DFT results

## Pt6Ni5Al (100) surface (C2/m, No. 12), 6.5 Å slab
HSE12 results
DOS within ~0.2 eV of EF: 0.233 states/eV per atom
spin polarization near EF: 17.94 %
largest on-site spin moment: 1.456 μB

## ZrSn4S2Se8 (P3m1, No. 156), neutral Se_Sn (site 1 of 4), 45-atom cell, μi = μi(pure element)
HSE06+D3(BJ) results
remark: doubtful: it includes the strain energy of another functional's geometry
E_f: 2.39 eV

## BeCN2 (100) surface (I-4m2, No. 119), 14.8 Å slab
HISS results
electron affinity: 1.48 eV

## Zn5S2Te3 (100) surface (I-4m2, No. 119), 8.2 Å slab
HSE06 results
specific surface energy: 0.28 J m⁻²

## Pd2Au8Ag, (110) thin film, ≈8-Å-thick layer with the outermost Au substituted by Cu, indices in the ordered crystal's lattice basis
PBEsol results
DOS within ~0.2 eV of EF: 0.342 states/eV per atom

## NbIr (100) surface (Pmma, No. 51), 20.5 Å slab
r2SCAN+SOC results
DOS within ~0.2 eV of EF: 0.672 states/eV per atom

## La2SbTe3 (P4/nmm, No. 129)
PBEsol results
B0: 61 GPa

## YTi2Ga2 (100) surface (I4/mmm, No. 139), 6.0 Å slab
r²SCAN results
average nearest-neighbor distance: 2.647 Å
extent of the slab's atomic coordinates along the surface normal: 3.946 Å
minimum interatomic distance: 2.461 Å

## In2SbSe (110) surface (P4/mmm, No. 123), 11.9 Å slab
PBEsol results
work function Φ: 4.39 eV

## Cs3ClBr2 (P-3m1, No. 164)
PET-MAD-S 1.6+D3(BJ) (machine-learned potential) results
B0: 13 GPa

## ZrCo2Al (110) surface (Fm-3m, No. 225), 10.6 Å slab
HSE12s results
calculated band-gap energy: 0.00 eV

## Nb2VNi (Ama2, No. 40)
HSE06 results
ΔEf: -0.02 eV per atom

## tin dioxide (P6322, No. 182)
WC results
remark: doubtful: it includes the strain energy of another functional's geometry
ΔEf: -1.21 eV per atom
experiment: SnO2 (tetragonal, P42/mnm): formation enthalpy = -580.7 kJ/mol (298 K)

## Sn2Si5C6Ge (R3m), N substituting for C (site 4 of 6), 1 in 18
PBEsol results
remark: doubtful: it relaxed to a cell whose proportions differ from the given one's by over 8%
substitution energy: -0.05 eV

## LaAg5 (P6/mmm, No. 191), Cu_Ag (6-fold site), 1/30 substitution
SevenNet-l3i5 (machine-learned potential) results
substitution energy: 0.12 eV

## Be3ZnTe4 (P-43m, No. 215), S_Te, 1/32 substitution
PET-OMAD-S (machine-learned potential) results
substitution energy: -0.85 eV

## Cs2AgIrCl6 (Fm-3m, No. 225), neutral Va_Cs, calculated in a cell of 30 atoms
HSE06 results
calculated maximum gap around the Fermi energy: 1.454 eV
calculated HOMO-LUMO energy gap ΔEHL: 0.000 eV
total spin magnetic moment of the cell: 1 μB
largest on-site spin moment: 0.316 μB

## RbYTl2I6 (R3)
PBEsol results
B0: 12 GPa

## KCNS, (010) thin film, about 13 Å thick, with selenium in place of the outermost sulfur
MS2 results
ionization potential: 6.06 eV

## Ba2RuAlO6 (Fm-3m)
HSE06 results
remark: not the ground state
B0: 177 GPa

## SrMg2ScAu4 (R-3m), neutral Sc-on-Au antisite (4-fold site), 32-atom cell
HSE06 results
DOS within ~0.4 eV of EF: 0.435 states/eV per atom

## zinc silicate phase II, Sc_Zn, 1/8 substitution
r²SCAN results
substitution energy: -2.46 eV

## AuCu5 (Cmmm)
HSE06 results
remark: doubtful: it includes the strain energy of another functional's geometry
ΔEf: -0.03 eV per atom

## SrBi2O4 (R-3m, No. 166)
rVV10 results
direction-averaged hole mass mh (harmonic mean): 1.172 m_e

## Ir8Rh2Co (001) surface (C2/m, No. 12), 11.6 Å slab
PBEsol+DMFT results
largest lasting magnetic moment of any d shell in the paramagnetic regime: 0.580 μB
max. d-shell μ_inst: 1.605 μB
quasiparticle mass renormalisation: 1.187

## CaRuO4 (I41/amd, No. 141), Os_Ru, 1/8 substitution
PBEsol results
remark: doubtful: two programs disagree under PBEsol
substitution energy: -0.23 eV

## Ti6In2N (111) surface (Fm-3m, No. 225), 14.3 Å slab
r²SCAN results
average nearest-neighbor distance: 2.276 Å
extent of the slab's atomic coordinates along the surface normal: 12.70 Å
minimum interatomic distance: 2.044 Å

## Ca2Rh6B (Fm-3m), (111) surface, 18.7 Å film
r²SCAN results
work function Φ: 3.93 eV

## MgHfAs2, (11-20) thin film, ≈8-Å-thick layer with the outermost As substituted by P, indices in the ordered crystal's lattice basis
TASK results
ionization potential: 4.18 eV

## aluminum selenide (I41md, No. 109)
PBEsol results
cell volume per atom: 27.2 Å3/atom
experiment: Al2Se3 (Cc): volume = 24.63 Å³/atom (diffraction)

## Ge4Si (I41/amd, No. 141), neutral Ge_Si, 50-atom host supercell, Si-rich regime
LDA results
remark: doubtful: it includes the strain energy of another functional's geometry
E_f: -0.09 eV

## V2OF4 (P-1, No. 2)
PBEsol results
remark: doubtful: it relaxed to a cell whose proportions differ from the given one's by over 8%
largest on-site spin moment: 1.530 μB